DFT results

Compound  Symmetry  Case  experiment  Functional  Remark  Result
SiGe  #8  -  -  DFT-PBEsol  -  harmonic mean of the directional hole effective masses 0.128 mₑ
Ge2Si3  #12  (001) biaxial strain, ε∥ = +2%, ε⊥ = 0  -  DFT-r2SCAN  -  me* 0.26 mₑ
PbCd4S4Se  I-4m2  +3% biaxial strain in the (100) plane, other dimensions held  -  DFT (LDA)  -  computed Eg^dir 0.931 eV
Al3Sn  #65  -  -  PET-OMat-S (machine-learned potential)  -  formation energy per atom 0.15 eV per atom
Al4PAs3  #25  -  -  MACE-MPA-0 (machine-learned potential)  -  Debye temperature derived from elastic moduli 395.1 K
Ge2ZrTiO6  Pmm2  -  -  DFT-PBE  -  formation energy per atom -2.23 eV per atom
Ga3Al2Sb5  R3m  -1.5% uniaxial strain along [11-20]  -  DFT-PBE  -  strain averaged over the two transverse directions 0.342 %
Ag2SnCl6  Fm-3m  -  -  DFT-PBEsol  -  lowest q = 0 optical phonon frequency ν_opt (minus sign if imaginary) -133.9 cm⁻¹
simple cubic bismuth  #221  -  Bi (R-3m): volume 35.38 Å³/atom (diffraction)  r²SCAN+D3(BJ)  -  V/N 33.7 A^3/atom
NiPdGe2  #31  -  -  DFT-PBE  -  V/N 15.5 A^3/atom
PdPtSi  #156  -  -  DFT (LDA)  doubtful: it includes the strain energy of another functional's geometry  formation energy per atom -0.64 eV per atom
AlInPSb  #25  uniaxial strain ∥ [001]: -1%  -  DFT (LDA)  without LO-TO splitting  top zone-centre optical mode 374 cm⁻¹